{"formula": "NiFeO3", "sg": "R32", "xc": "PET-OMat-S (machine-learned potential)", "G_H [GPa]": 54.12, "Hill Young's modulus E_H [GPa]": 146.5, "elastic constant C11 [GPa]": 254.7, "elastic constant C12 [GPa]": 137.9, "elastic constant C13 [GPa]": 117.3, "elastic constant C33 [GPa]": 246.1}
{"formula": "B4 Fe1 Mn1 Mo4", "sg": "P4/m, No. 83", "xc": "SevenNet-0 (machine-learned potential)", "G_H [GPa]": 82.90, "Hill Young's modulus E_H [GPa]": 227.5, "elastic constant C11 [GPa]": 390.9, "elastic constant C12 [GPa]": 249.8, "elastic constant C13 [GPa]": 255.7, "elastic constant C33 [GPa]": 361.4}
{"formula": "rock-salt SnP", "xc": "PET-MAD-S 1.6 (machine-learned potential)", "G_H [GPa]": 40.62, "Hill Young's modulus E_H [GPa]": 102.7, "elastic constant C11 [GPa]": 151.3, "elastic constant C12 [GPa]": 33.10, "elastic constant C44 [GPa]": 31.48}
{"formula": "As1 Ga2 N3 Sb2", "sg": "Cm, No. 8", "xc": "PET-OMAD-S (machine-learned potential)", "G_H [GPa]": 25.52, "Hill Young's modulus E_H [GPa]": 61.73}
{"formula": "matlockite-type BaFCl", "xc": "AM05", "G_H [GPa]": 20.48, "Hill Young's modulus E_H [GPa]": 53.65, "elastic constant C11 [GPa]": 78.83, "elastic constant C12 [GPa]": 26.67, "elastic constant C13 [GPa]": 36.52, "measured": "C11 = 71.9 GPa (sound velocities), C12 = 28.2 GPa (sound velocities), C13 = 31.9 GPa (sound velocities)"}
{"formula": "WMoCuAl5", "sg": "P4/mmm", "xc": "EAM (force field)", "G_H [GPa]": 29.25, "Hill Young's modulus E_H [GPa]": 79.30, "elastic constant C11 [GPa]": 117.0, "elastic constant C12 [GPa]": 98.31, "elastic constant C13 [GPa]": 74.91, "elastic constant C33 [GPa]": 103.4}
{"formula": "Pd1 Sc1 Sn1", "sg": "F-43m, No. 216", "xc": "MACE-MPA-0 (machine-learned potential)", "G_H [GPa]": 27.70, "Hill Young's modulus E_H [GPa]": 74.22, "elastic constant C11 [GPa]": 105.5, "elastic constant C12 [GPa]": 63.14, "elastic constant C44 [GPa]": 33.17, "polycrystalline Poisson's ratio ν (Hill average)": 0.340}
{"formula": "Zr3Ge3N8", "sg": "R3", "xc": "PET-MAD-S 1.6 (machine-learned potential)", "G_H [GPa]": 71.38, "Hill Young's modulus E_H [GPa]": 179.4, "elastic constant C11 [GPa]": 222.1, "elastic constant C12 [GPa]": 68.98, "elastic constant C13 [GPa]": 61.40, "elastic constant C33 [GPa]": 280.7}
{"formula": "Ru2FePb", "sg": "Fm-3m", "xc": "PET-OMat-S (machine-learned potential)", "G_H [GPa]": 63.95, "Hill Young's modulus E_H [GPa]": 172.4, "elastic constant C11 [GPa]": 253.1, "elastic constant C12 [GPa]": 157.2, "elastic constant C44 [GPa]": 77.57, "polycrystalline Poisson's ratio ν (Hill average)": 0.348}
{"formula": "Al2 As1 Bi1", "sg": "P-4m2, No. 115", "case": "using the Al2AsSb cell parameters", "xc": "SevenNet-0+D3(BJ) (machine-learned potential)", "G_H [GPa]": 16.36, "Hill Young's modulus E_H [GPa]": 45.54, "elastic constant C11 [GPa]": 97.38, "elastic constant C12 [GPa]": 53.58, "elastic constant C13 [GPa]": 62.82, "elastic constant C33 [GPa]": 80.83}
{"formula": "lonsdaleite (C)", "sg": "P63/mmc, No. 194", "xc": "PBEsol", "G_H [GPa]": 533.3, "Hill Young's modulus E_H [GPa]": 1148, "elastic constant C11 [GPa]": 1218, "elastic constant C12 [GPa]": 108.0, "elastic constant C13 [GPa]": 18.94, "measured": "C (diamond, Fd-3m): shear modulus = 530 GPa, Young's modulus = 1000 GPa"}
{"formula": "C2 Cd3 S2 Zn3", "sg": "Cmm2, No. 35", "xc": "PET-MAD-S 1.6 (machine-learned potential)", "G_H [GPa]": 22.39, "Hill Young's modulus E_H [GPa]": 61.02}
{"formula": "cubic TlCaF3", "xc": "PBEsol", "G_H [GPa]": 25.37, "Hill Young's modulus E_H [GPa]": 66.34, "elastic constant C11 [GPa]": 119.4, "elastic constant C12 [GPa]": 26.48, "elastic constant C44 [GPa]": 16.51}
{"formula": "Ti8Si5Ge3", "sg": "C2/m", "xc": "MACE-MPA-0 (machine-learned potential)", "remark": "doubtful", "G_H [GPa]": 37.92, "Hill Young's modulus E_H [GPa]": 102.4, "polycrystalline Poisson's ratio ν (Hill average)": 0.351, "longitudinal acoustic velocity (polycrystalline average) [km s⁻¹]": 5.705, "polycrystalline shear wave velocity [km s⁻¹]": 2.736, "Θ_D (elastic) [K]": 369.9}
{"formula": "Hf3 S4 Se4 Ti1", "sg": "P3m1, No. 156", "xc": "PET-MAD-S 1.6+D3(BJ) (machine-learned potential)", "G_H [GPa]": 20.78, "Hill Young's modulus E_H [GPa]": 50.21, "elastic constant C11 [GPa]": 128.0, "elastic constant C12 [GPa]": 26.25, "elastic constant C13 [GPa]": 10.13, "elastic constant C33 [GPa]": 17.39}
{"formula": "face-centered cubic Pd", "xc": "MACE-MPA-0 (machine-learned potential)", "G_H [GPa]": 46.28, "Hill Young's modulus E_H [GPa]": 125.1, "elastic constant C11 [GPa]": 170.7, "elastic constant C12 [GPa]": 125.5, "elastic constant C44 [GPa]": 74.47, "polycrystalline Poisson's ratio ν (Hill average)": 0.352, "measured": "shear modulus = 43 GPa (polycrystal, coarse-grained, fully dense), Young's modulus = 113 GPa (fcc), C11 = 227.1 GPa (fcc, 298 K), C12 = 176.1 GPa (0 K, adiabatic), C44 = 72 GPa (single crystal), Poisson's ratio = 0.39 (296 K, annealed)"}